First-principles data

| Compound | Space group | Case | measured | Theory | Remark | Result |
|---|---|---|---|---|---|---|
| alumotantite (TaAlO4) | - | - | - | PBEsol | without LO-TO splitting | highest phonon wavenumber at q = 0 (without LO–TO splitting) 855 cm^-1 |
| hexagonal Hf2MoC3 | P6_3mc | - | - | PET-OMat-S (machine-learned potential) | without LO-TO splitting | highest phonon wavenumber at q = 0 (without LO–TO splitting) 678 cm^-1 |
| GaAl5P6 | Pm | - | - | PET-OMAD-S (machine-learned potential) | - | atomic volume 20.4 Å³/atom |
| orthorhombic CdYCsSe3 | Cmcm | (010)-plane biaxial strain: +1% | CdYCsSe3 (Cmcm): optical gap = 2.54 eV (for light along the 11.1 Å axis, at an unstated temperature, by optical absorption, on a single crystal) | AM05 | - | calculated E_g 2.25 eV |